Calculated properties

DFT (PBEsol) run on ordered Ge₀.₅Si₀.₅O₂ [No. 5], +3% uniaxial strain along [001] finished: effective mass of electrons = 0.62 m0
DFT (PBEsol) run on BaCd₂P₂ [No. 164], +1.6% biaxial strain in the (0001) plane, other dimensions held (remark: doubtful) finished: effective mass of electrons = 0.05 m0
DFT (PBE) run on cotunnite HfO₂, at 4.5 GPa finished: effective mass of electrons = 0.87 m0
DFT (PBEsol) run on YSc2In2N5 [R-3m], +1.6% biaxial strain in the (0001) plane finished: effective mass of electrons = 0.36 m0
PBEsol+D3 run on ZnTe [No. 216], +3.6% biaxial strain in the (001) plane, other dimensions held finished: effective mass of electrons = 0.05 m0 [experimental value: unstrained ZnTe (F-43m): electron mass = 0.13 m_e]
optB88-vdW run on ordered Al₀.₂₅In₀.₇₅P [No. 215], +2% uniaxial strain along [110], other dimensions held finished: effective mass of electrons = 0.09 m0
DFT-LDA run on Ga₃Al₂BN₆ [No. 8], at 4 GPa finished: effective mass of electrons = 0.30 m0
DFT (PBEsol) run on Y₃BiO₄Se₂ [No. 38], +1% biaxial strain in the (010) plane (remark: doubtful) finished: effective mass of electrons = 0.96 m0